Calculated properties

compound  space group  system  theory  remark  result  experiment
NbWO4  Cmmm, orthorhombic  (100) surface plane, slab thickness = 7.0 Å  DFT (LDA)  -  electronic density of states near the Fermi level (within about 0.2 eV) 0.766 states/eV per atom  -
SnSi5  P3m1, trigonal  (11-20) surface plane, H-passivated thin film, t = 8.0 Å  DFT-PBEsol  -  CBM depth below vacuum 3.57 eV  -
TaNb3PN3  Pm  neutral H interstitial, 32-atom cell  DFT-r2SCAN  doubtful: the average over energy may be far from the value at the Fermi level itself, and can even change the other way  electronic density of states near the Fermi level (within about 0.4 eV) 0.123 states/eV per atom  -
ZrTiO4  Pmc21  neutral O vacancy (next to 2 Zr), 24-atom cell, from the pure elements  MACE-MPA-0 (machine-learned potential)  doubtful  defect formation enthalpy ΔHf 5.90 eV  -
PtPdSi  F-43m  As substituting for Si, 1 in 8  PET-OMat-S (machine-learned potential)  -  energy of substitution 1.55 eV  -
RbK3Se2Br12  P-4m2  -  DFT-PBE  doubtful  harmonic mean of the directional hole effective masses 1.196 m₀  -
In2AsSb  P3m1  Te substituting for Sb (site 1 of 3), 1 in 9  PET-OMat-S (machine-learned potential)  -  energy of substitution -0.48 eV  -
ZrTiSiGe  P21/m, monoclinic  -  DFT-PBEsol  -  unit-cell parameter a 5.201 angstrom; lattice parameter b 3.703 angstrom; lattice parameter c 7.291 angstrom; crystal density 6.062 g/cc; mean distance to the closest neighbouring atom 2.558 angstrom; β angle of the conventional unit cell 110.7 deg  -
Pd  Fm-3m, cubic  -  DFT-r2SCAN  -  volume 14.9 Å³/atom  volume 14.71 Å³/atom (diffraction)
Sn4SiGeN8  Pm, monoclinic  Al substitutional on Sn (site 3 of 4), with 25% aluminum  DFT-HSE06  -  calculated largest gap near EF 0.991 eV; calculated HOMO-LUMO energy gap ΔEHL 0.000 eV; maximum spin magnetic moment on a single atom 0.359 Bohr magnetons  -
L10 PtFe  -  (110) surface plane, slab thickness = 9.5 Å  DFT-PBEsol  -  magnetization M 1.68 μB per atom  -
tetragonal WSi2  -  (110) surface plane, slab thickness = 9.1 Å  DFT-PBE  -  work function φ 4.33 eV  WSi2 (I4/mmm): work function 4.62 eV
PbGeS3  P21/c, monoclinic  2D sheet, 2 monolayers  rev-vdW-DF2  -  energy of cleavage 0.41 J/m^2  -
HgZrS3  R-3c, rhombohedral  -  DFT-PBEsol  -  harmonic mean of the directional hole effective masses 0.427 m₀; G_VRH 26.73 GPa; Hill Young's modulus EH 72.79 GPa; elastic constant C11 147.8 GPa; elastic constant C12 84.75 GPa  -
NaAuF4  I4/mcm, tetragonal  Sn substitutional on Au, 1 of 4 replaced  DFT-PBE  -  M_tot per cell 1.003 Bohr magnetons; maximum spin magnetic moment on a single atom 0.579 Bohr magnetons  -
cubic AlN  F-43m, cubic  (110) surface plane, slab thickness = 9.3 Å  PET-OMat-S (machine-learned potential)  -  surface energy per unit area 2.28 J/m^2  -
TiNbSi4  F222, orthorhombic  (110) surface plane, slab thickness = 6.2 Å  DFT-PBE  -  electronic density of states near the Fermi level (within about 0.2 eV) 0.644 states/eV per atom  -
CuAgGa2Se4  I-4, tetragonal  Pd substitutional on Cu, 1 of 4 replaced  DFT-r2SCAN  -  M_tot per cell 1 Bohr magnetons; maximum spin magnetic moment on a single atom 0.519 Bohr magnetons  -
TaVH  Cm, monoclinic  (010) surface plane, slab thickness = 4.8 Å  DFT-PBEsol  -  film thickness t from the outermost nuclear positions 3.729 angstrom; closest atom–atom distance 1.751 angstrom  -
NaSbTe2  R-3m  (11-20) surface, 10.9 Å film  PBE+D3(BJ)  -  calculated band gap 0.55 eV  bulk NaSbTe2 (alloy, Fm-3m): band gap 0.47 eV
3R-MoSe2  R3m  sheet, 2 layers  PBE+D3(BJ)  -  energy of cleavage 0.57 J/m^2  -
In2GaAlN4  I-4, tetragonal  neutral O interstitial defect, pure-element reservoirs, 32-atom supercell  DFT (LDA)  doubtful: it includes the strain energy of another functional's geometry  defect formation enthalpy ΔHf 0.09 eV  -
Ti2NbTa2C5  Cm, monoclinic  neutral Ti-on-Ta antisite defect (site 1 of 2), pure-element reservoirs, 30-atom supercell  DFT-r2SCAN  doubtful: it includes the strain energy of another functional's geometry  defect formation enthalpy ΔHf -0.60 eV  -
Ba2SrHf3O9  Cmmm, orthorhombic  -  DFT-PBEsol  -  electron effective mass m* 0.46 m₀  -
tetragonal AgInSe2  -  (110) surface plane, slab thickness = 4.4 Å  LAK  -  CBM depth below vacuum 3.89 eV  -
ZrTi2N3  Immm  (001) surface, 4.6 Å film  DFT (LDA)  doubtful: it includes the strain energy of another functional's geometry  surface energy per unit area 3.42 J/m^2  -
PdNiSi  Amm2, orthorhombic  (010) surface plane, slab thickness = 5.6 Å  DFT-PBEsol  -  work function φ 4.88 eV  -
CoCu  P2/m, monoclinic  (001) surface plane, slab thickness = 12.1 Å  WC  -  electronic density of states near the Fermi level (within about 0.2 eV) 0.880 states/eV per atom; spin polarization around the Fermi energy -63.07 %; maximum spin magnetic moment on a single atom 1.699 Bohr magnetons  -
GeSi5  Imm2  neutral Ge vacancy, 30-atom cell, Si-rich  DFT-r2SCAN  doubtful: it includes the strain energy of another functional's geometry  defect formation enthalpy ΔHf 4.14 eV  -
4H-Ag  P63/mmc, hexagonal  -  PW91  -  electronic density of states near the Fermi level (within about 0.2 eV) 0.277 states/eV per atom; avg. Fermi velocity vF 13.75 10⁵ m/s  -
FeNiTe2  P-3m1, trigonal  (11-20) surface plane, slab thickness = 3.9 Å  PBE+rVV10L  doubtful  electronic density of states near the Fermi level (within about 0.2 eV) 0.801 states/eV per atom  -
Ga2CO  P3m1, trigonal  -  DFT-PBE  -  unit-cell parameter a 3.338 angstrom; lattice parameter c 5.318 angstrom  -